DFT results

According to r2SCAN+D3(BJ), copper(I) dicyanamide (No. 63) (biaxially strained by +1% in the (010) plane) has a computed band gap of 2.35 eV.
At the evGW0@r2SCAN level, periclase (magnesium oxide) (-2% [001] uniaxial strain) shows a computed band gap of 8.28 eV. In experiments on unstrained MgO (Fm-3m), the band gap is 7.8 eV.
At the HSE level, NbWS2Te2 (P3m1) shows a computed band gap of 0.00 eV.
According to HSE, Ta2O5 (C2/m) (+1% biaxial strain in the (100) plane) has a computed band gap of 4.17 eV. In experiments on unstrained Ta2O5 (orthorhombic), the band gap is 4.1 eV.
According to evGW@r2SCAN, SiGe (I212121) has a computed band gap of 0.84 eV. In experiments on Si0.5Ge0.5 (alloy, amorphous), the optical gap is 1.45 eV (film, hydrogenated a-Si,Ge:H, about 50 at.% Ge, glow discharge, Tauc plot).
At the GW (G0W0@HSE06) level, MgNaO2Rb (No. 15) (biaxially strained by -1.5% in the (001) plane) shows a computed band gap of 5.56 eV.
At the DFT-LDA level, HSe2Ta (No. 160) (at the lattice parameters of TaS2H) shows a computed band gap of 0.92 eV.
At the DFT-LDA level, ordered TaGa0.5Al0.5 (No. 5) shows a computed band gap of 0.00 eV.
According to r2SCAN+D3(BJ)-ATM, chalcopyrite copper gallium sulfide has a computed band gap of 1.31 eV. Measurements on it find a band gap of 2.43 eV (chalcopyrite).
At the r2SCAN+D3(BJ) level, CuPd (No. 12) (at the lattice parameters of PdAu) shows a computed band gap of 0.00 eV. In the lab, unstrained CuPd (Pm-3m) shows a band gap of 0 eV (metallic, no gap).
At the r²SCAN level, BiLi2SbSe4 (No. 10) (at the lattice parameters of Li2BiSbS4) shows a computed band gap of 0.92 eV.
According to HSE, Al4AsGaN4 (No. 44) has a computed band gap of 0.00 eV.
At the r²SCAN level, Cu3In4 (No. 166) shows a computed band gap of 0.00 eV.
According to HISS+SOC, Cu2HgSe3SnTe (No. 8) (biaxially strained by -1.5% in the (010) plane) (remark: doubtful) has a computed band gap of 0.48 eV.
At the GGA-PBEsol level, Cu2Mo (No. 166) shows a computed band gap of 0.00 eV.
At the HSE level, As2Cd3PRbZn (No. 25) (at the lattice parameters of RbMg3ZnPAs2) shows a computed band gap of 0.89 eV.
At the HSE level, AuPd2Zn3 (No. 123) (P = 2.5 GPa) shows a computed band gap of 0.00 eV.
According to DFT-LDA, Al2InN4Sc (No. 160) (biaxially strained by +1.5% in the (0001) plane) has a computed band gap of 1.49 eV.
According to HSE, Ru5Si4Ta (No. 123) (biaxially strained by -1.5% in the (110) plane) has a computed band gap of 0.00 eV.
At the mTASK level, tristrontium aluminate (No. 139) (biaxially strained by -0.8% in the (001) plane) shows a computed band gap of 4.25 eV. Experimentally, unstrained Sr3Al2O6 (Pa-3) has a band gap of 6.3 eV.
At the HSE level, Pd2Au3In3 (P-62m) shows a computed band gap of 0.00 eV.
At the HSE level, HfRu2Sc (No. 71) shows a computed band gap of 0.00 eV.
At the SOGGA level, Hf2ZrSnSe4S4 (C2/m) shows a computed band gap of 0.00 eV.
According to TPSSh, In4P3Sb (Amm2) (-0.75% biaxial strain in the (100) plane) has a computed band gap of 0.35 eV.